Computed values

When orthorhombic La$_{2}$Ru$_{3}$Ga$_{9}$ [Cmcm, #63] is calculated with DFT (r2SCAN), the shear elastic modulus is 51 GPa and the Young modulus is 133 GPa. We ran r2SCAN+U on tetragonal Li$_{2}$FeScO$_{4}$ [I$\bar{4}$m2, #119] and found that its net magnetization is 0.00 Bohr magnetons per atom. When InGaAl2O6 [C2/c] is calculated with r2SCAN+rVV10, the bulk modulus B is 127 GPa. When Rb2MnTe2 [Ibam] is calculated with DFT (r2SCAN), the mean atomic volume is 39.9 Å^3/atom. Experimentally, it has a volume of 39.08 Å³/atom (diffraction). When Cu2ZnSiTe2Se2 [C2] is calculated with hybrid DFT (HSE06), the mean atomic volume is 24.1 Å^3/atom. We ran hybrid DFT (HSE06) on orthorhombic CdAlSbSe [Pmn2$_{1}$, #31] and found that its calculated smallest direct gap is 1.43 eV and its calculated electronic band gap E$_{g}$ with SOC included is 1.33 eV. We ran DFT (r2SCAN) on the $\mathrm{V_{O}}^{0}$ defect in orthorhombic Y$_{3}$GaO$_{6}$ [Cmc2$_{1}$, #36] (O-rich) and found that its energy of formation is 5.09 eV. We ran DFT (r2SCAN) on Rh3Bi2S2 [C2/m] and found that its ρ is 9.34 g/cm³, its energy relative to competing phases is 11 meV per atom, its cohesive energy per atom is 4.25 eV atom⁻¹ and its density of states at the Fermi level is 0.30 per eV per atom.